Calculated properties

K3La2TbS6 (C2/m) was studied in DFT (PBEsol), where its net magnetic moment equals 0.50 μB/atom.

Heusler AlNi₂Mn was studied in AM05, where its net magnetic moment equals 1.01 μB/atom.

Sr2LaFe2RuO9 (P-3m1) was studied in r2SCAN+rVV10, where its net magnetic moment equals 0.75 μB/atom.

Within HSE06 hybrid DFT, RhIr₂Fe (I-4m2, No. 119) (at 2 GPa) is found to have a net magnetic moment of 0.99 μB/atom.

Within PBEsol+SOC, PtVS₃Te (P3m1, No. 156) (keeping the SnPtS₃Te lattice) is found to have a net magnetic moment of 0.21 μB/atom.

GaFe₂Mn (Fm-3m, No. 225) (keeping the MnFe₂Si lattice) was studied in HLE17, where its net magnetic moment equals 1.83 μB/atom.

Within HSE06 hybrid DFT, GaNiO₃ (P6₃/mmc, No. 194) ((11-20) biaxial strain, ε = -1%) is found to have a net magnetic moment of 0.20 μB/atom.

Pt₃Co (Pm-3m, No. 221) was studied in r2SCAN+SOC, where its net magnetic moment equals 0.80 μB/atom. As measured, it has a saturation moment per atom of 0.61 μB.

Within DFT-LDA, Co₂LaAs₂ (Fmmm, No. 69) is found to have a net magnetic moment of 0.32 μB/atom. In experiments on Co2LaAs2 (I4/mmm), the saturation moment per atom is 0.2 μB (single crystal, 2 K, magnetization against field).

Within DFT-LDA, ZnRh₂Co (P4/mmm, No. 123) is found to have a net magnetic moment of 0.61 μB/atom.

Within DFT (PBEsol), PdMnHg (P4/nmm, No. 129) (remark: not the ground state) is found to have a net magnetic moment of 1.02 μB/atom.

Within DFT (PBEsol), Mn₄TiSc (F-43m, No. 216) is found to have a net magnetic moment of 0.26 μB/atom.

NiPt₄ (C2/m, No. 12) was studied in DFT-LDA, where its net magnetic moment equals 0.22 μB/atom.

Within r2SCAN meta-GGA, LaMn2Sb2 (P-3m1) is found to have a net magnetic moment of 0.00 μB/atom.

Co₂RuGeSi₂ (P4mm, No. 99) was studied in DFT (PBEsol), where its net magnetic moment equals 0.13 μB/atom.

FePtRhGe (F-43m) was studied in r2SCAN meta-GGA, where its net magnetic moment equals 0.84 μB/atom.